{"compound": "kesterite copper zinc germanium sulfide", "space_group": "I-4", "method": "rev-vdW-DF2", "theoretical band-gap energy [eV]": 0.52, "experiment": "band gap = 1.85 eV (kesterite, direct)"}
{"compound": "IrS2", "space_group": "Pnma", "system": "on the r2SCAN structure", "method": "B3LYP", "theoretical band-gap energy [eV]": 1.56, "experiment": "optical gap = 0.9 eV (298 K)"}
{"compound": "lillianite Pb3Bi2S6", "method": "optB86b-vdW", "theoretical band-gap energy [eV]": 0.70}
{"compound": "scheelite-type PWO", "method": "HSE06, corrected for spin-orbit coupling", "theoretical band-gap energy [eV]": 4.30, "experiment": "band gap = 3.9 eV (scheelite)"}
{"compound": "paraelectric SbSI", "space_group": "Pnma", "system": "on the r2SCAN+rVV10 structure", "method": "CAM-B3LYP", "theoretical band-gap energy [eV]": 4.69, "experiment": "band gap = 1.88 eV"}
{"compound": "potassium nonahydridorhenate (K2ReH9)", "space_group": "P-62m", "method": "B3LYP", "theoretical band-gap energy [eV]": 6.78}
{"compound": "barium zinc oxysulfide (BaZnOS)", "space_group": "Cmcm", "system": "r²SCAN-relaxed geometry", "method": "evGW0", "theoretical band-gap energy [eV]": 4.20, "experiment": "band gap = 3.9 eV (powder, diffuse reflectance)"}
{"compound": "rutile magnesium fluoride", "system": "r²SCAN-relaxed geometry", "method": "B3LYP", "theoretical band-gap energy [eV]": 9.71, "experiment": "band gap = 12.4 eV (reflectance)"}
{"compound": "PbO-type iron(II) telluride", "method": "HSEsol", "theoretical band-gap energy [eV]": 1.57}
{"compound": "monoclinic strontium chromate", "method": "optB86b-vdW", "theoretical band-gap energy [eV]": 2.75, "experiment": "band gap = 2.44 eV"}
{"compound": "trimanganese tetraoxide (Mn3O4)", "space_group": "I41/amd", "system": "geometry optimized at the r²SCAN+U level", "method": "G0W0@r2SCAN with spin-orbit coupling", "theoretical band-gap energy [eV]": 2.23}
{"compound": "B2 cesium iodide", "system": "at the r2SCAN+rVV10 geometry", "method": "G0W0@r2SCAN", "theoretical band-gap energy [eV]": 6.33, "experiment": "band gap = 6.0 eV (approximate, undoped)"}
{"compound": "KSb", "space_group": "P21/c", "system": "at the r2SCAN+rVV10 geometry", "method": "HSE06 hybrid DFT", "theoretical band-gap energy [eV]": 1.23, "experiment": "band gap = 0.9 eV"}
{"compound": "rhombohedral cesium germanium triiodide", "system": "at the r2SCAN+rVV10 geometry", "method": "r2SCANh", "theoretical band-gap energy [eV]": 1.14, "experiment": "band gap = 1.6 eV"}
{"compound": "MnP-type iridium monosilicide", "method": "DFT-LDA", "theoretical band-gap energy [eV]": 0.00}
{"compound": "lithium hydride (LiH)", "space_group": "Fm-3m", "method": "HSE06 hybrid DFT", "theoretical band-gap energy [eV]": 3.95}
{"compound": "potassium hexaboride (KB6)", "space_group": "Pm-3m", "method": "r2SCAN0", "theoretical band-gap energy [eV]": 0.00}
{"compound": "Rb3Sb2Br9", "space_group": "P-3m1", "system": "at the r2SCAN+rVV10 geometry", "method": "B3LYP", "theoretical band-gap energy [eV]": 2.80, "experiment": "optical gap = 2.48 eV (at an unstated temperature)"}
{"compound": "BaFeF4", "space_group": "Cmc21", "method": "revPBE", "theoretical band-gap energy [eV]": 0.64}
{"compound": "EuMg2Sb2", "space_group": "P-3m1", "method": "BLYP", "theoretical band-gap energy [eV]": 0.00}
{"compound": "calcium tantalum oxynitride (CaTaO2N)", "space_group": "Pmc21", "method": "r2SCAN, corrected for spin-orbit coupling", "theoretical band-gap energy [eV]": 1.96, "experiment": "CaTaO2N (Pnma): optical gap = 2.48 eV (powder, 298 K, approximate absorption onset, UV-Vis reflectance)"}
{"compound": "chalcopyrite silver indium selenide", "method": "vdW-DF3-opt2", "theoretical band-gap energy [eV]": 0.00, "experiment": "band gap = 1.18 eV"}
{"compound": "chalcopyrite CdSiAs2", "space_group": "I-42d", "method": "vdW-DF2", "theoretical band-gap energy [eV]": 0.00, "experiment": "band gap = 1.6 eV"}
{"compound": "Ba4Ge3S9Cl2", "space_group": "P63", "method": "r2SCAN meta-GGA", "theoretical band-gap energy [eV]": 3.06, "experiment": "band gap = 2.91 eV (hexagonal)"}